DFT results

Crystal & Space group & System & Method & Result & expt. \\
\hline
LaAu2(SO4)4 & C2/m & at 300 K & r2SCAN & κ$_{L}$ along a 1.5 W/m-K; LTC along the b-axis 2.9 W/m-K; lattice thermal conductivity along [001] 1.3 W/m-K & - \\
rhombohedral Al4C3 & R-3m & at 600 K & r2SCAN & κ$_{L}$ along a 13 W/m-K; LTC along the b-axis 13 W/m-K; lattice thermal conductivity along [001] 12 W/m-K & - \\
CaGeSiO$_{5}$ & C2/c, monoclinic & T = 600 K & r2SCAN & phonon thermal conductivity 3.9 W/m-K; lattice thermal conductivity κ$_{pure}$ of isotopically pure material 3.9 W/m-K; κ$_{lat}$ (grain size 100 nm) 3.2 W/m-K; lattice thermal diffusivity 1.1 mm²/s; volumetric specific heat at constant volume 3.40 MJ/(m³ K); mode-heat-capacity-weighted average anharmonic linewidth as a percentage of frequency 3.6 & - \\
ordered BaSe$_{0.5}$S$_{0.5}$ & Pmmn, orthorhombic & T = 300 K & r2SCAN+rVV10 & κ$_{L}$ along a 5.3 W/m-K; LTC along the b-axis 5.7 W/m-K; lattice thermal conductivity along [001] 5.0 W/m-K & - \\
rutile ZnF2 & P42/mnm & at 300 K & r2SCAN & κ$_{L}$ along a 7.0 W/m-K; LTC along the b-axis 7.0 W/m-K; lattice thermal conductivity along [001] 9.2 W/m-K & - \\
Ga2SeS2 & Cc & at 300 K & r2SCAN & κ$_{L}$ along a 6.1 W/m-K; LTC along the b-axis 5.6 W/m-K; lattice thermal conductivity along [001] 8.9 W/m-K & - \\
tetragonal scheelite BiVO4 & I41/a & at 300 K & r2SCAN & κ$_{L}$ along a 1.8 W/m-K; LTC along the b-axis 1.8 W/m-K; lattice thermal conductivity along [001] 1.4 W/m-K & BiVO4 (C2/c): thermal conductivity 1.74 W/(m K) (polycrystal, 96% dense, 295 K, laser flash diffusivity with DSC heat capacity) \\
BaErCuSe$_{3}$ & Cmcm, orthorhombic & T = 300 K & r2SCAN+rVV10 & κ$_{L}$ along a 3.6 W/m-K; LTC along the b-axis 1.6 W/m-K; lattice thermal conductivity along [001] 1.9 W/m-K & - \\
In$_{2}$GeS$_{4}$ & Pnma, orthorhombic & T = 600 K & r2SCAN & phonon thermal conductivity 1.2 W/m-K; lattice thermal conductivity κ$_{pure}$ of isotopically pure material 1.2 W/m-K; κ$_{lat}$ (grain size 100 nm) 0.98 W/m-K; lattice thermal diffusivity 0.66 mm²/s; volumetric specific heat at constant volume 1.79 MJ/(m³ K); mode-heat-capacity-weighted average anharmonic linewidth as a percentage of frequency 5.3 & - \\
TbScO3 & Pnma & at 600 K & r2SCAN & phonon thermal conductivity 2.0 W/m-K; lattice thermal conductivity κ$_{pure}$ of isotopically pure material 2.0 W/m-K; κ$_{lat}$ (grain size 100 nm) 1.7 W/m-K; lattice thermal diffusivity 0.62 mm²/s; volumetric specific heat at constant volume 3.16 MJ/(m³ K); mode-heat-capacity-weighted average anharmonic linewidth as a percentage of frequency 7.2 & - \\
AgTaTeO$_{6}$ & P$\bar{3}$1c, trigonal & T = 300 K & r2SCAN & κ$_{L}$ along a 3.0 W/m-K; LTC along the b-axis 3.0 W/m-K; lattice thermal conductivity along [001] 0.77 W/m-K & - \\
CaMn2Bi2 & P21/m & at 300 K & r2SCAN & phonon thermal conductivity 1.1 W/m-K; lattice thermal conductivity κ$_{pure}$ of isotopically pure material 1.1 W/m-K; κ$_{lat}$ (grain size 100 nm) 0.91 W/m-K; lattice thermal diffusivity 0.75 mm²/s; volumetric specific heat at constant volume 1.52 MJ/(m³ K); mode-heat-capacity-weighted average anharmonic linewidth as a percentage of frequency 2.9 & - \\
CaNi$_{2}$O$_{4}$ & P2/c, monoclinic & T = 300 K & r2SCAN+U & phonon thermal conductivity 7.7 W/m-K; lattice thermal conductivity κ$_{pure}$ of isotopically pure material 7.8 W/m-K; κ$_{lat}$ (grain size 100 nm) 5.3 W/m-K; lattice thermal diffusivity 2.7 mm²/s; volumetric specific heat at constant volume 2.81 MJ/(m³ K); mode-heat-capacity-weighted average anharmonic linewidth as a percentage of frequency 2.0 & - \\
CaGaO(BO$_{3}$) & Ccc2, orthorhombic & T = 300 K & r2SCAN & κ$_{L}$ along a 3.4 W/m-K; LTC along the b-axis 3.1 W/m-K; lattice thermal conductivity along [001] 4.1 W/m-K & - \\
MoO3 & Pna21 & at 600 K & r2SCAN & κ$_{L}$ along a 2.4 W/m-K; LTC along the b-axis 2.0 W/m-K; lattice thermal conductivity along [001] 4.5 W/m-K & - \\
Zn$_{3}$P$_{2}$S$_{8}$ & P$\bar{4}$n2, tetragonal & T = 300 K & r2SCAN & κ$_{L}$ along a 3.8 W/m-K; LTC along the b-axis 3.8 W/m-K; lattice thermal conductivity along [001] 5.6 W/m-K & - \\
TmOI & P4/nmm & at 600 K & r2SCAN+rVV10 & phonon thermal conductivity 2.9 W/m-K; lattice thermal conductivity κ$_{pure}$ of isotopically pure material 2.9 W/m-K; κ$_{lat}$ (grain size 100 nm) 2.4 W/m-K; lattice thermal diffusivity 1.6 mm²/s; volumetric specific heat at constant volume 1.76 MJ/(m³ K); mode-heat-capacity-weighted average anharmonic linewidth as a percentage of frequency 3.8 & - \\
Al4C2SeS & I-4 & at 300 K & r2SCAN & phonon thermal conductivity 33 W/m-K; lattice thermal conductivity κ$_{pure}$ of isotopically pure material 36 W/m-K; κ$_{lat}$ (grain size 100 nm) 15 W/m-K; lattice thermal diffusivity 17 mm²/s; volumetric specific heat at constant volume 1.95 MJ/(m³ K); mode-heat-capacity-weighted average anharmonic linewidth as a percentage of frequency 0.35 & - \\
CoMnCrO$_{4}$ & P4$_{1}$22, tetragonal & T = 300 K & r2SCAN+U & phonon thermal conductivity 32 W/m-K; lattice thermal conductivity κ$_{pure}$ of isotopically pure material 33 W/m-K; κ$_{lat}$ (grain size 100 nm) 14 W/m-K; lattice thermal diffusivity 11 mm²/s; volumetric specific heat at constant volume 2.92 MJ/(m³ K); mode-heat-capacity-weighted average anharmonic linewidth as a percentage of frequency 0.51 & - \\
Sr$_{2}$Bi$_{2}$Te$_{5}$ & P$\bar{3}$m1, trigonal & T = 600 K & r2SCAN+rVV10 & κ$_{L}$ along a 1.1 W/m-K; LTC along the b-axis 1.1 W/m-K & - \\
delafossite AgAlO2 & R-3m & at 600 K & r2SCAN & κ$_{L}$ along a 20 W/m-K; LTC along the b-axis 20 W/m-K; lattice thermal conductivity along [001] 15 W/m-K & - \\
Cu2SiTe2Se & Cmc21 & at 300 K & r2SCAN & phonon thermal conductivity 5.0 W/m-K; lattice thermal conductivity κ$_{pure}$ of isotopically pure material 5.0 W/m-K; κ$_{lat}$ (grain size 100 nm) 2.4 W/m-K; lattice thermal diffusivity 3.1 mm²/s; volumetric specific heat at constant volume 1.61 MJ/(m³ K); mode-heat-capacity-weighted average anharmonic linewidth as a percentage of frequency 1.5 & - \\
TbB$_{3}$O$_{6}$ & Pbcn, orthorhombic & T = 600 K & r2SCAN & phonon thermal conductivity 3.5 W/m-K; lattice thermal conductivity κ$_{pure}$ of isotopically pure material 3.6 W/m-K; κ$_{lat}$ (grain size 100 nm) 3.2 W/m-K; lattice thermal diffusivity 1.0 mm²/s; volumetric specific heat at constant volume 3.43 MJ/(m³ K); mode-heat-capacity-weighted average anharmonic linewidth as a percentage of frequency 3.4 & - \\
Pb$_{2}$CdO$_{2}$Br$_{2}$ & C2/m, monoclinic & T = 300 K & r2SCAN+rVV10 & κ$_{L}$ along a 2.5 W/m-K; LTC along the b-axis 3.1 W/m-K; lattice thermal conductivity along [001] 1.5 W/m-K & - \\